SbBr3 (R-3), 2D slab, thickness 1 layer
functional: r2SCAN+D3(BJ)
E_vac − E_CBM: 3.79 eV

β-Ge3N4, (0001) facet, film thickness 7.7 Å
functional: DFT-HSE06
E_vac − E_CBM: 4.79 eV

B2NP (P3m1), (11-20) facet, film thickness 4.3 Å
functional: DFT-HSE06
E_vac − E_CBM: 4.88 eV

P-Cu2WS4, 2D slab, 2-layer-thick film
functional: vdW-DF-cx
E_vac − E_CBM: 4.26 eV

WSSe (R3m), 2D slab, 4-layer-thick film
functional: rSCAN
remark: doubtful
E_vac − E_CBM: 5.81 eV

α-quartz GeO2 (P3121), (0001) surface, 9.4 Å film
functional: PBEsol+D3
E_vac − E_CBM: 5.37 eV

wurtzite GaAs (P63mc), (11-20) surface, 4.1 Å film
functional: PBE0@PBE
E_vac − E_CBM: 3.08 eV
expt.: GaAs (cubic, F-43m): electron affinity 4.07 eV

Zn5S3SeTe (Imm2), (010) facet, film thickness 7.9 Å
functional: HSEsol
E_vac − E_CBM: 3.35 eV

N-phase NaNbO3, (11-20) facet, film thickness 11.0 Å
functional: DFT-PBE
E_vac − E_CBM: 3.78 eV

ZrSSe (P3m1), 2D slab, 4-layer-thick film
functional: DFT (LDA)
remark: doubtful
E_vac − E_CBM: 5.51 eV

3R-MoS2 (R3m), sheet, 1 layer
functional: DFT (LDA)
E_vac − E_CBM: 4.51 eV
expt.: MoS2 (P63/mmc): electron affinity 4 eV

YF3 (P-3m1), (10-10) facet, film thickness 17.0 Å
functional: rSCAN
E_vac − E_CBM: 1.53 eV

BiSbSeTe2 (C2/m), 2D slab, 3-layer-thick film
functional: HSE06@PBE
E_vac − E_CBM: 4.39 eV

InSb, (110) slab, t ≈ 9 Å, outermost Sb atoms replaced with As
functional: PBEsol+D3
E_vac − E_CBM: 4.10 eV

α-CdSO4, (100) facet, film thickness 13.1 Å
functional: HSE06@PBE
E_vac − E_CBM: 4.37 eV

BaNCSCl (P21/m), (010) surface, 7.0 Å film
functional: PBEsol+D3
E_vac − E_CBM: 1.64 eV

Ge3STe2 (Cm), (010) facet, film thickness 6.1 Å
functional: DFT-PBE
E_vac − E_CBM: 4.12 eV

anatase-type ZrO2 (I4_1/amd), (001) facet, film thickness 16.2 Å
functional: DFT-PBE
E_vac − E_CBM: 2.84 eV
expt.: ZrO2 (phase not stated): electron affinity 2.4 eV

BaGeF6 (R-3m), (11-20) surface, 11.2 Å film
functional: vdW-DF-cx
E_vac − E_CBM: 3.53 eV

MgZnO2 (P3m1), (11-20) facet, film thickness 4.9 Å
functional: DFT-PBE
E_vac − E_CBM: 3.51 eV

Sc2Ge2S5, 2D slab
functional: WC
E_vac − E_CBM: 5.18 eV

monoclinic AlNbO4 (C2/m), (100) facet, film thickness 17.4 Å
functional: HSE06@PBE
E_vac − E_CBM: 3.72 eV

α-GaN, (10-10) facet, film thickness 11.2 Å
functional: PBE0@PBE
E_vac − E_CBM: 3.59 eV
expt.: electron affinity 4.06 eV ((10-10) face, scanning tunnelling spectroscopy in vacuum)

Bi2OS2 (P4/nmm), sheet, 2 layers
functional: PBE+D3(BJ)
E_vac − E_CBM: 4.36 eV